DFT results

rhombohedral BiScSeTe<sub>2</sub> (R3m, No. 160) was studied in DFT (LDA), where its formation energy equals -0.81 eV/atom.
tetragonal BaPd<sub>2</sub>P<sub>2</sub> (I4/mmm, No. 139) (I4/mmm starting geometry) was studied in DFT-PBEsol, where its formation energy equals -0.82 eV/atom.
A sheet of InGaSe2 was studied in DFT-PBEsol, where its lattice constant a equals 3.861 Å, its mean distance to the nearest neighbour equals 2.554 Å and its height between the outermost atoms equals 5.095 Å.
Within PBE+U, rhombohedral Co<sub>2</sub>Sn<sub>3</sub>O<sub>8</sub> (R-3m, No. 166) is found to have a formation energy of -1.44 eV/atom.
Within HSE06@PBE, monoclinic CdZn<sub>3</sub>STe<sub>3</sub> (Pm, No. 6) (+2% (001) biaxial strain) is found to have a calculated smallest direct gap of 1.504 eV.
Within MACE-MPA-0 (machine-learned potential), A-type La<sub>2</sub>O<sub>3</sub> (+0.75% uniaxial deformation along [1-100]) is found to have a volume of 16.5 Å³/atom. As measured, unstrained La2O3 (Ia-3) has a volume of 18.62 Å³/atom (diffraction).
Within DFT (LDA), orthorhombic SrPbTiSnO<sub>6</sub> (Pmm2, No. 25) (-3% (001) biaxial strain) (remark: doubtful) is found to have an energy relative to the unstrained cell of 22.88 meV/atom.
Within DFT (LDA), bcc Ta is found to have a density of states within about 0.2 eV of the Fermi level of 1.375 states/eV per atom and a mean Fermi velocity of 5.889 10⁵ m/s.